{"compound": "CdCu2SSe3Sn(001)", "space_group": "#8", "method": "DFT-r2SCAN", "surface energy [J/m2]": 0.28}
{"compound": "PdSe", "space_group": "P42/mbc", "method": "DFT-r2SCAN", "energy of formation [eV/atom]": -0.39}
{"compound": "AsMgPSi", "space_group": "#24", "method": "DFT-HSE06", "calculated least direct gap [eV]": 1.85}
{"compound": "rhombohedral Sb2Te3", "method": "r2SCAN+rVV10", "volume [Å³/atom]": 32.8, "experimental value": "volume 31.97 Å³/atom (302 K, diffraction)"}